Calculated properties

compound, symmetry, measured, functional, average volume per atom [Å³/atom]
Ru4VZr3, "Im-3m, #229", -, SevenNet-0 (machine-learned potential), 16.8
GeS2, "P4_2/nmc, #137", GeS2 (I-42d): volume 22.88 Å³/atom (diffraction), rVV10, 22.7
Pt2V, "I4/mmm, #139", Pt2V (Immm): volume 14.39 Å³/atom (diffraction), r2SCAN-L, 15.0
Ca6Si2O, Fm-3m, -, SevenNet-l3i5 (machine-learned potential), 24.3